Sr-Ca-Pt compound SrCaPt2 in P-6m2 by r2SCAN meta-GGA → volume 25.9 Å³ per atom
magnesium iridium silicide (MgIr2Si) in P4/mmm by r2SCAN meta-GGA → reflectance (450 nm) 42 %, reflectance (550 nm) 47 %, reflectance (633 nm) 48 %, reflectance (650 nm) 48 %
NaMgSnCl6 in P-31c by r²SCAN+rVV10 → energy above hull 76 meV/atom, cohesive energy 3.29 eV/atom, density 2.82 g/cm³, formation energy with spin-orbit coupling -1.698 eV/atom
cesium zinc sulfide (Cs2ZnS2) in Ibam by HSE06 hybrid DFT → calculated band gap 3.80 eV
Ti-Ni-Al compound TiNi6Al6 in Immm by r2SCAN meta-GGA → log moment slope with log volume 2.47, hydrostatic bulk modulus 161 GPa
RhPO4 in Imma by r²SCAN shifted to the HSE06 gap → refractive index at long wavelengths 2.01, electronic permittivity 4.04, refractive index at 589 nm 2.09, birefringence at long wavelengths 0.068, birefringence at 589 nm 0.059, Abbe number 16
rubidium strontium niobium oxide (RbSr2NbO5) in Immm by HSE06 hybrid DFT → calculated band gap 4.33 eV
V-Mo-Pd compound V6Mo5Pd in Immm by r2SCAN meta-GGA → nearest neighbours (V–Mo) 2.60 Å, nearest neighbours (V–Pd) 2.68 Å
W-Pt compound WPt2 in I4/mmm by r2SCAN meta-GGA → electrons per atom (filled shells, W 5d) 4.9, band centre from the Fermi level (filled shells, W 5d) -3.55 eV, electrons per atom (filled shells, Pt 5d) 8.9, band centre from the Fermi level (filled shells, Pt 5d) -4.14 eV
Sr-In-Bi compound SrInBi4 in Cmcm by r²SCAN+rVV10 → absorption of a small sphere in water (400 to 700 nm) 15 μm²/μm³, absorption of a small sphere in water (700 to 1350 nm) 3.2 μm²/μm³
CsCdRuCl6 in C2 by HSE06 hybrid DFT → calculated least direct gap 2.09 eV
Rh-Ir compound RhIr2 in P4/mmm by r2SCAN meta-GGA → formation energy -0.01 eV per atom
sodium technetium bromide (Na3TcBr7) in Cm by r²SCAN+rVV10 shifted to the HSE06 gap → refractive index at long wavelengths 2.05, electronic permittivity 4.21, refractive index at 589 nm 2.29, birefringence at long wavelengths 0.067, birefringence at 589 nm 0.236, onset of direct absorption at 1 per μm 2.36 eV
Mg-Au-Zn-Al compound Mg2Au4ZnAl in R-3m by r2SCAN meta-GGA → volume 16.6 Å³ per atom
Ca-Fe-Al compound CaFe4Al8 in I4/mmm by r2SCAN meta-GGA → site moments (Ca) -0.05 μB, site moments (Fe) 2.12 μB; vs expt.: ordered moment 0.714 μB (for Fe, 4 K, neutron powder diffraction)
Sc-Zn compound Sc3Zn8 in Immm by r2SCAN meta-GGA → interband ε2 (3 eV) 14, interband ε2 (5 eV) 8.8
sodium barium actinium selenide (NaBa2AcSe4) in P2/m by r²SCAN+rVV10 → energy above hull 32 meV/atom, cohesive energy 4.69 eV/atom, density 5.27 g/cm³, formation energy with spin-orbit coupling -2.164 eV/atom
LaMg4Cu in Pmma by r2SCAN meta-GGA → states at the Fermi level per eV per atom of its element (La 5d) 1.59, states at the Fermi level per eV per atom of its element (La 4f) 0.11, states at the Fermi level per eV per atom of its element (Cu 3d) 0.049
dhcp La by r2SCAN meta-GGA → states at the Fermi level per eV per atom of its element (La 5d) 1.30, states at the Fermi level per eV per atom of its element (La 4f) 0.15
palladium platinum boride (Pd3PtB) in Imma by r2SCAN meta-GGA → mean Bader charge (Pd) -0.03 e, mean Bader charge (Pt) -0.39 e, mean Bader charge (B) 0.48 e
Sc-Mg-Hf compound Sc3Mg2Hf2 in Cmmm by r2SCAN meta-GGA → volume 23.5 Å³ per atom
bismuth gallium aluminum oxide (BiGaAl2O6) in C2/c by r2SCAN meta-GGA → quadrupole coupling size (Ga) 45.2 MHz, highest NQR line (Ga) 24.1 MHz, field gradient Vzz (Al) -0.66 ×10²¹ V/m², field gradient's asymmetry (Al) 0.42, quadrupole coupling size (Al) 2.33 MHz, highest NQR line (Al) 0.676 MHz
CaSnB2S6 in R-3 by r2SCAN meta-GGA → volume 21.1 Å³ per atom
Fe-Co-Al compound FeCo3Al4 in P4/mmm by r2SCAN meta-GGA → reflectance (450 nm) 43 %, reflectance (550 nm) 50 %, reflectance (633 nm) 52 %, reflectance (650 nm) 51 %
Ti-Ta-W compound TiTaW4 in Cmmm by r2SCAN meta-GGA → colour CIELAB (L*) 79, colour CIELAB (a*) 1, colour CIELAB (b*) 2, colour CIELAB (C*) 2
ZnAgAsO4 in I-4 by r2SCAN meta-GGA → energy above hull 19 meV/atom, cohesive energy 3.87 eV/atom, density 5.08 g/cm³
KCdAu3C6N6 in P312 by r2SCAN meta-GGA → energy above hull 248 meV/atom, cohesive energy 4.98 eV/atom, density 4.46 g/cm³, formation energy with spin-orbit coupling 0.122 eV/atom
MoP2 in C2/m by r2SCAN meta-GGA → elastic constant (C46) 38.3 GPa
La-Ni-Cu compound LaNiCu in P-6m2 by r2SCAN meta-GGA → width of hyperbolic range 0.00 eV, mean interband ε2 from 800 to 2500 nm 35
Sr3Ca4Au4 in Immm by r2SCAN meta-GGA → interband ε2 (3 eV) 2.3, interband ε2 (5 eV) 4.2
potassium titanium oxide (K2Ti2O5) in C2/m by r2SCAN meta-GGA → mean Bader basin volume (K) 19.9 Å³, mean Bader basin volume (Ti) 7.8 Å³, mean Bader basin volume (O) 16.9 Å³
Mg-Ti-Ir-Al compound MgTiIrAl in F-43m by r2SCAN meta-GGA → formation energy -0.73 eV per atom